First-principles data

| Crystal | Space group | Case | measured | Method | Remark | Calculated band gap E_g [eV] |
|---|---|---|---|---|---|---|
| indium gold antimonide (In2Au3Sb5) | R3m | at the lattice parameters of In2Ga3Sb5 | - | HSE06 hybrid DFT | - | 0.00 |
| zirconium manganese oxide (Zr3MnO) | Pm-3m | - | - | PBEsol+SOC | - | 0.00 |
| TiRhCoNi intermetallic | Pmmm | - | - | PBEsol+SOC | - | 0.00 |
| Au1 C2 N3 | Cmcm | - | - | DFT-LDA | doubtful: it relaxed to a cell whose proportions differ from the given one's by over 8% | 1.40 |
| RbCu2VS4 | Ama2 | +2.25% shear strain between [100] and [010] | unstrained RbCu2VS4 (Ama2): band gap = 1.45 eV (optical measurement) | DFT (PBEsol) | - | 1.11 |
| C1 N4 Si2 | Aea2 | +2.25% shear, axes [001] and [100] | - | QSGW | - | 7.64 |
| rubidium potassium gold arsenide (RbKAuAs) | P2_1/m | - | - | DD-PBE0 | - | 1.76 |
| copper cadmium titanium sulfide (Cu2CdTiS4) | I-42m | - | - | HSE06 hybrid DFT | - | 1.77 |
| Al3Y2GaN6 | P-6m2 | - | - | HSE06 hybrid DFT | - | 1.99 |
| Sc3HfAl2Rh6 | Immm | - | - | BLYP | - | 0.00 |
| Al5 Bi2 P1 Sb2 | R3m | (0001) biaxial strain, ε = +0.8% | - | HISS | - | 0.76 |
| O6 Ra2 Se1 Zn1 | Fm-3m | - | - | LAK | - | 0.00 |
| HfSn3SSe7 | P3m1 | -2.4% biaxial strain in the (0001) plane | - | B3LYP | - | 1.32 |
| V5Ni intermetallic | Cmmm | pressure: 4.5 GPa | - | HISS | - | 0.00 |
| MnZn3Te4 | P-42m | -1.6% biaxial strain in the (110) plane | - | DFT-LDA | - | 1.06 |
| Ag1 B2 K1 O4 | Cm | - | - | evGW0@r2SCAN | - | 6.10 |
| Br1 H1 I1 Sc1 | P6_3mc | - | - | rVV10 | - | 2.11 |
| iron rhodium cobalt silicide (FeRhCoSi) | F-43m | uniaxially strained by +1% along [001] | - | DFT-LDA | - | 0.00 |
| Sc3IrIn2Al3 intermetallic | P-62m | - | - | LDA+SOC | - | 0.00 |
| RbKN2F | C2/m | - | - | r2SCAN meta-GGA | - | 0.00 |
| Co4Pt5 intermetallic | I4/mmm | - | - | LDA+SOC | - | 0.00 |
| CaInSCl | R3m | - | - | HSE06 hybrid DFT | - | 2.94 |
| Ba2N2H | C2/c | +1% biaxial strain in the (001) plane | - | r2SCAN+SOC | - | 0.00 |
| Y2TiNbGe2 | P-4m2 | on the lattice of Sc2TiNbGe2 | - | HSE06 hybrid DFT | - | 0.00 |